First-principles data

compound  space group  system  functional  calculated band gap [eV]  experimental value
Mg2Cd3Se5  I-4m2  -  DD-r2SCANH  2.80  -
Al5P2SbAs2  C2  -  HSE06  1.93  -
Pb3ZnS2Se2  R3m  on the lattice of Pb3CdS2Se2  LDA  0.44  -
LiNbO3-type ZnTiO3  R3c  +1.6% uniaxial strain along [1-100], other dimensions held  AM05  2.93  unstrained ZnTiO3 (R-3): band gap = 3.06 eV
AlB2N2P  I-4m2  -  r²SCAN  1.43  -
Hf4ZrCu  P4/mmm  -  r2SCAN+SOC  0.00  -
Sn2Zn2S3Se  P3m1  -  TASK  1.09  -
Ag2HgBr2I2  P1  +1.5% biaxial strain in the (010) plane  HSE06  2.30  -
AuPt2Zn  I-4m2  -3% biaxial strain in the (001) plane  PBEsol  0.00  -
Ga4AsPSb2  I-4  -  r²SCAN  0.91  -
SrPd2Al  Pmmn  -  WC  0.00  -
ZnIn4N4S  R3m  -  HSE06  0.45  -
Cs2NaAlBrF5  I4mm  -  RS-DDH  7.85  -
ZrPtAg  I4mm  on the lattice of TiPtAg  HISS  0.00  -
BaAg4La  F-43m  -  r²SCAN  0.00  -
ScAlN2  P-4m2  +1% biaxial strain in the (110) plane  HSE06  3.35  -
HfRu2Cd  P4/mmm  -  PBEsol+SOC  0.00  -
In4Se3S  R3m  -0.5% uniaxial strain along [11-20]  RS-DDH  1.34  -
Sc6CoNi3Zn2  I4mm  -0.8% biaxial strain in the (001) plane  TM  0.00  -
rhombohedral nickel carbide  -  +2.4% biaxial strain in the (0001) plane  r²SCAN  0.00  -
BeIn2SiN4  I-42m  -  HSE06  2.53  -
lithium orthotantalate  C2/m  +1% biaxial strain in the (001) plane  PBEsol  2.73  unstrained Li3TaO4 (alloy, Fm-3m): band gap = 4.65 eV
Re3Si4  I4/mmm  -  HISS+SOC  0.00  -
Ga5As4Sb  I-4  on the lattice of In5As4Sb  HSE06  0.00  -